ZrHf₂Si₃N₈ (P1), (010) biaxial strain, ε = -2% by GGA-PBEsol => a 5.608 Å, b 5.770 Å, c lattice constant 5.636 Å, calculated density 6.806 g/cm3, avg. NN distance r_NN 1.799 Å, minimum distance from Zr to its nearest neighbors 1.978 Å
BN (Fmm2), (010) biaxial strain, ε = +4.5% by rev-vdW-DF2 => a 2.627 Å, b 6.609 Å, c lattice constant 4.543 Å, calculated density 2.090 g/cm3, avg. NN distance r_NN 1.515 Å, minimum distance from N to its nearest neighbors 1.515 Å; vs measured: unstrained BN (phase not stated): density = 2.2 g/cm³ (293 K)
copper aluminum titanium oxide CuAlTi₂O₆ (R3), (0001) biaxial strain, ε = -1.2% by r²SCAN => a 4.954 Å, c lattice constant 13.60 Å, calculated density 4.866 g/cm3, avg. NN distance r_NN 1.889 Å, minimum distance from Al to its nearest neighbors 1.883 Å, longest Al–neighbour distance in the first coordination sphere 1.959 Å
CrTl₂I₆O₁₈ (R3̄) by PBE+U => a 11.59 Å, c lattice constant 11.67 Å
Mn₂Na₂AsSb (P4mm) by GGA-PBEsol => a 4.162 Å, c lattice constant 7.242 Å, calculated density 4.666 g/cm3, avg. NN distance r_NN 2.733 Å, minimum distance from As to its nearest neighbors 2.502 Å, longest As–neighbour distance in the first coordination sphere 2.502 Å
V₂ScN₂Br (P6̄m2), ε_[11̄00] = +1.5%, uniaxial by GGA-PBEsol => a 3.102 Å, c lattice constant 9.255 Å, calculated density 5.534 g/cm3, avg. NN distance r_NN 2.087 Å, minimum distance from V to its nearest neighbors 1.976 Å, longest V–neighbour distance in the first coordination sphere 1.990 Å
Li₂PNO₂ (Cmc2₁), (010) biaxial strain, ε = +1% by GGA-PBEsol => a 9.122 Å, b 5.370 Å, c lattice constant 4.749 Å, calculated density 2.594 g/cm3, avg. NN distance r_NN 1.703 Å, minimum distance from P to its nearest neighbors 1.560 Å; vs measured: Li2PNO2 (Cmc21): a = 9.069, b = 5.4, c = 4.686 Å (powder X-ray diffraction, on the paper's own axes)
rutile TaO₂, under an applied pressure of 3 GPa by GGA-PBEsol => a 4.938 Å, c lattice constant 2.843 Å, calculated density 10.20 g/cm3, avg. NN distance r_NN 2.000 Å, minimum distance from Ta to its nearest neighbors 2.000 Å, longest Ta–neighbour distance in the first coordination sphere 2.061 Å; vs measured: TaO2 (tetragonal, P42/mnm) at ambient pressure: a = 4.709, c = 3.065 Å, density = 10 g/cm³ (298 K)
lead zirconium titanium oxide Pb₂ZrTiO₆ (P4mm) by GGA-PBE => a 4.002 Å, calculated density 7.556 g/cm3, avg. NN distance r_NN 2.068 Å, minimum distance from Pb to its nearest neighbors 2.507 Å, longest Pb–neighbour distance in the first coordination sphere 2.548 Å
zirconium molybdenum sulfide ZrMoS₄ (P2/m) by rev-vdW-DF2 => a 5.774 Å, b 3.401 Å, c lattice constant 5.913 Å, calculated density 4.510 g/cm3, avg. NN distance r_NN 2.465 Å, conventional unit-cell parameter β 90.23 degrees
tungsten molybdenum rhenium selenide W₂MoReSe₈ (P3m1), under an applied pressure of 6 GPa by PBE+D3(BJ) => a 3.205 Å, c lattice constant 24.34 Å, calculated density 9.831 g/cm3, avg. NN distance r_NN 2.509 Å, minimum distance from Se to its nearest neighbors 2.502 Å, longest Se–neighbour distance in the first coordination sphere 2.513 Å
B4 ZnO, ε_[11̄00] = +0.8%, uniaxial by GGA-PBE => a 3.296 Å, c lattice constant 5.283 Å, calculated density 5.468 g/cm3, avg. NN distance r_NN 2.000 Å, minimum distance from Zn to its nearest neighbors 2.000 Å, longest Zn–neighbour distance in the first coordination sphere 2.008 Å; vs measured: unstrained ZnO (P63mc): a = 3.25, c = 5.21 Å; unstrained ZnO (hexagonal, P63mc): density = 5606 kg/m³, or 5.606 g/cm³ (293 K)